{"formula": "Zn₂Li₃SbO₆", "sg": "C2/m", "xc": "r2SCAN", "magnetization M [μB per atom]": 0.00}
{"formula": "ZrCa₂Te₄", "sg": "Cmmm", "xc": "r2SCAN", "cell volume per atom [A^3/atom]": 34.9}
{"formula": "BaBOF₃", "sg": "Cc", "observed": "BaBOF3 (Pnma): volume = 14.17 Å³/atom (diffraction)", "xc": "r2SCAN", "cell volume per atom [A^3/atom]": 12.7}
{"formula": "Sr₇S₂Br₁₀", "sg": "Pm", "xc": "r2SCAN", "enthalpy of formation [eV atom⁻¹]": -2.36}
{"formula": "Be₃BO₃F₃", "sg": "Cmc2₁", "xc": "r2SCAN", "decomposition energy (negative if stable) [meV per atom]": 20}
{"formula": "BeScO₅H₅", "sg": "Cc", "xc": "DD-r2SCANH", "excess of the smallest direct bandgap over the fundamental bandgap at the DD-r2SCANH level [eV]": 0.00}
{"formula": "Ru₄CaSrAs₄", "sg": "C2/m", "xc": "r2SCAN", "rigidity modulus [GPa]": 49, "Young modulus [GPa]": 122}
{"formula": "P₄S₁₆", "sg": "P1̄", "xc": "r2SCAN+D3", "magnetization M [μB per atom]": 0.00}
{"formula": "Be₂ZnN₂", "sg": "I4/mmm", "xc": "r2SCAN+rVV10", "density [g/cm³]": 3.70, "decomposition energy (negative if stable) [meV per atom]": 43, "E_coh per atom [eV atom⁻¹]": 4.63}
{"formula": "Ba2Pd6Zn11", "sg": "R-3m", "xc": "r2SCAN", "theoretical band gap [eV]": 0.00}
{"formula": "Al₂NiSr₂O₇", "sg": "P4̄2₁m", "xc": "r2SCAN", "theoretical direct band gap [eV]": 0.20}
{"formula": "HgBiO₂I", "sg": "P2₁/m", "case": "start: r²SCAN", "xc": "G₀W₀@r2SCAN", "min. Eg^dir (G0W0, r2SCAN start) [eV]": 2.80, "energy of the minimum direct gap above Eg in r²SCAN-based G₀W₀ [eV]": 0.08}
{"formula": "Mn₅Na₅P₄N", "sg": "C2/m", "xc": "r2SCAN", "cell volume per atom [A^3/atom]": 18.0}
{"formula": "SrP₄O₁₁", "sg": "P1", "xc": "r2SCAN", "electronic dielectric permittivity εel (r2SCAN meta-GGA)": 2.30}
{"formula": "V₃Tl₂Cs₂F₁₃", "sg": "P4/mmm", "xc": "r2SCAN+U", "enthalpy of formation [eV atom⁻¹]": -2.91}
{"formula": "CaTlCl₃", "sg": "Pm3̄m", "xc": "r2SCAN", "compression modulus [GPa]": 29}
{"formula": "LiSbSiO₄", "sg": "P1", "xc": "r2SCAN+U", "theoretical direct band gap [eV]": 4.01}
{"formula": "Cu₃CsS₂", "sg": "P3̄m1", "xc": "r2SCAN", "cell volume per atom [A^3/atom]": 27.3}
{"formula": "WZnBa₂O₆", "sg": "R3̄m", "xc": "r2SCAN", "magnetization M [μB per atom]": 0.00}
{"formula": "CuCo₄Zr", "sg": "F4̄3m", "xc": "r2SCAN", "magnetization M [μB per atom]": 0.94}
{"formula": "AcLaNa₂S₄", "sg": "R3̄m", "xc": "r2SCAN+rVV10", "enthalpy of formation [eV atom⁻¹]": -2.11}
{"formula": "LiN", "sg": "Immm", "xc": "r2SCAN", "density [g/cm³]": 2.02, "decomposition energy (negative if stable) [meV per atom]": -70, "E_coh per atom [eV atom⁻¹]": 3.56, "total density of states (TDOS) at EF [per eV per atom]": 0.15}
{"formula": "wurtzstannite CdCu₂GeS₄", "xc": "r2SCAN", "enthalpy of formation [eV atom⁻¹]": -0.52}
{"formula": "LuSbSe3", "sg": "Pnma", "xc": "r2SCAN+rVV10", "magnetization M [μB per atom]": 0.00}
{"formula": "LiFe2SbO6", "sg": "Pmn21", "xc": "r2SCAN", "magnetization M [μB per atom]": 0.00}
{"formula": "Li2Mn3V2Cl12", "sg": "C2/m", "xc": "PBE", "density [g/cm³]": 2.94, "decomposition energy (negative if stable) [meV per atom]": 55, "E_coh per atom [eV atom⁻¹]": 3.51}
{"formula": "Hg₃Tl₂S₄", "sg": "P1", "xc": "r2SCAN+rVV10", "magnetization M [μB per atom]": 0.00}
{"formula": "HfIn₂Cl₆", "sg": "P2₁/c", "xc": "r2SCAN+rVV10", "enthalpy of formation [eV atom⁻¹]": -1.71}
{"formula": "K2As", "sg": "R-3m", "xc": "r2SCAN+rVV10", "magnetization M [μB per atom]": 0.00}
{"formula": "HfYO₂N", "sg": "Cm", "xc": "r2SCAN", "magnetization M [μB per atom]": 0.00}
{"formula": "NiLiO₂", "sg": "P2₁/c", "xc": "r2SCAN+U", "cell volume per atom [A^3/atom]": 8.4}
{"formula": "Nb₄Cs₃S₈", "sg": "P6̄", "xc": "r2SCAN", "enthalpy of formation [eV atom⁻¹]": -1.39}